Simulation summary

Within GW (G₀W₀@PBE), MgZnO2 in P3m1 is found to have a calculated band gap of 3.4 eV. Experimentally, MgZnO2 (alloy, P63mc) has a band gap of 4.5 eV (film). W3MoSe8 in Imm2 (+1% (001) biaxial strain) was studied in PBE+D3(BJ), where its calculated band gap equals 0.9 eV. InAl3As4 in Cm (uniaxially strained by +2% along [001], zero transverse strain) was studied in PBE, where its calculated band gap equals 1.1 eV. rutile TiO2 in P4_2/mnm (pressure: 4.5 GPa) was studied in GFN1-xTB (tight binding), where its calculated band gap equals 1.5 eV. Experiment gives TiO2 (rutile, P42/mnm) at ambient pressure a band gap of 3.0 eV (bulk). Within WC, GaP in R-3m is found to have a calculated band gap of 0.7 eV. Experimentally, GaP (phase not stated) has a band gap of 2.35 eV (indirect, X valley, extrapolated to 0 K). TaTiSi2 in P21/m was studied in SCAN, where its calculated band gap equals 0.0 eV. LiCu7O4 in P2/m was studied in B3LYP, where its calculated band gap equals 2.7 eV. InCrO3 in R3c (+2% (10-10) biaxial strain) was studied in HSE06, where its calculated band gap equals 3.4 eV. fluorite-type PtSn2 in Fm-3m (-1.6% (001) biaxial strain) was studied in PBEsol, where its calculated band gap equals 0.0 eV. Within HSE06@PBE, WMoS3Se in P3m1 (-2% (0001) biaxial strain) is found to have a calculated band gap of 1.3 eV. Within PBE+D3, InAl3P2As2 in R3m (pressure: 4 GPa) is found to have a calculated band gap of 1.3 eV. Within B3LYP, GaAlN2 in Cm (Cm order with 50% unlike pairs) is found to have a calculated band gap of 4.8 eV. Within r²SCAN, InAl2As3 in P3m1 (-2% biaxial strain in the (0001) plane) is found to have a calculated band gap of 1.3 eV. Ti2NbGe6 in C222 (-3% (010) biaxial strain) was studied in PBE, where its calculated band gap equals 0.0 eV. Within HSE06, LiLaTiO4 in P4/nmm (-0.75% biaxial strain in the (001) plane) is found to have a calculated band gap of 3.9 eV. GeBi2Sb2I2 in R-3m was studied in r2SCAN+rVV10, where its calculated band gap equals 0.2 eV. Within HSE06@PBE, a 2D sheet of GaSe is found to have a calculated band gap of 2.5 eV. Within HSE06@PBE, BN in P-6m2 is found to have a calculated band gap of 5.6 eV. Experimentally, it has an optical gap of 6.04 eV (deep-UV cryogenic micro-photoluminescence of the exciton). Within r²SCAN, 1T-PtSe2 in P-3m1 (biaxially strained by -3% in the (0001) plane, cell otherwise fixed) is found to have a calculated band gap of 0.0 eV. Experiment gives PtSe2 (1T, P-3m1) a band gap of 0.62 eV (film, bilayer, scanning tunneling spectroscopy). Within PBE+U, bunsenite (NiO) (+2.4% (001) biaxial strain) (remark: not the ground state) is found to have a calculated band gap of 2.1 eV. In experiments on unstrained NiO (NaCl type, Fm-3m), the band gap is 4.0 eV. Within LDA, InS in P6_3/mmc is found to have a calculated band gap of 0.6 eV. Measurements on InS (orthorhombic, Pnnm) find a band gap of 2.11 eV (single crystal, 10 K, optical absorption). Within PBEsol, a sheet of NiOCl (on the lattice of CrOCl) is found to have a calculated band gap of 0.0 eV. Within MS2, 2H-ZnSe (+1.5% (0001) biaxial strain) is found to have a calculated band gap of 1.7 eV. Experiment gives unstrained ZnSe (wurtzite, P63mc) a band gap of 2.8 eV. Within RPBE, Ba3IrMn2O9 in R3m (-3% biaxial strain in the (0001) plane) is found to have a calculated band gap of 0.0 eV. wurtzite SiGe in P63mc was studied in HSE06, where its calculated band gap equals 1.0 eV. In the lab, Si0.5Ge0.5 (alloy, amorphous) shows an optical gap of 1.45 eV (film, hydrogenated a-Si,Ge:H, about 50 at.% Ge, glow discharge, Tauc plot). LaGaTe3 in P3m1 was studied in LDA+SOC (remark: doubtful: the gap is so narrow that the bands may be crossed or inverted), where its calculated band gap equals 0.0 eV. CsSn2PCl6 in P4/mmm was studied in WC, where its calculated band gap equals 0.0 eV. NbW2CN2 in C2 was studied in PBE, where its calculated band gap equals 0.0 eV. Al4P2AsSb in Pmm2 (at 1.5 GPa) was studied in HSE06@PBE, where its calculated band gap equals 1.1 eV. Within PBE, HfGe2NbO8 in C222 (-2.4% [010] uniaxial strain) is found to have a calculated band gap of 0.0 eV. Within r²SCAN, ZrP2S6 in Fdd2 (in the unit cell of TiP2S6) is found to have a calculated band gap of 2.3 eV. Within LDA, ZrTaSi2 in R-3m is found to have a calculated band gap of 0.0 eV.